Task: estimate the DFT-PBEsol result for InAl2N3 [Cm].
Answer: volume per atom 12 Å³ per atom

Q: What does optB88-vdW give for Na [Im-3m]?
A: The volume per atom is 36 Å³ per atom.
When it is measured, the volume is 39.49 Å³/atom (293 K, diffraction).

Task: estimate the DFT-PBE result for Ba₃B₆SnGeO₁₆ [P1].
Answer: volume per atom 13 Å³ per atom

Task: estimate the rev-vdW-DF2 result for MoWSeTe₃ [Pmm2].
Answer: volume per atom 24 Å³ per atom

Task: estimate the MACE-MPA-0 (machine-learned potential) result for Ga₃AsP₂O₁₂ [C2].
Answer: volume per atom 14 Å³ per atom

Task: estimate the PBE+D3(BJ) result for MoReS₄ [Cm].
Answer: volume per atom 17 Å³ per atom

Task: estimate the revPBE+D3(BJ) result for InP.
Answer: volume per atom 26 Å³ per atom
Measurements on InP (F-43m) find a volume of 25.27 Å³/atom (diffraction).

Task: estimate the DFT-PBEsol result for CsRb₃ [Fm-3m].
Answer: volume per atom 91 Å³ per atom

Task: estimate the DFT-PBE result for 2H-SiGe.
Answer: volume per atom 22 Å³ per atom

Q: What does MACE-MPA-0 (machine-learned potential) give for Heusler Co2FeGe [Fm-3m]?
A: The volume per atom is 12 Å³ per atom.

Q: What does DFT-PBEsol give for BaSrSbVO₆ [F-43m]?
A: The volume per atom is 13 Å³ per atom.

Task: estimate the MACE-MPA-0+D3(BJ) (machine-learned potential) result for Na3S2O [P3].
Answer: volume per atom 19 Å³ per atom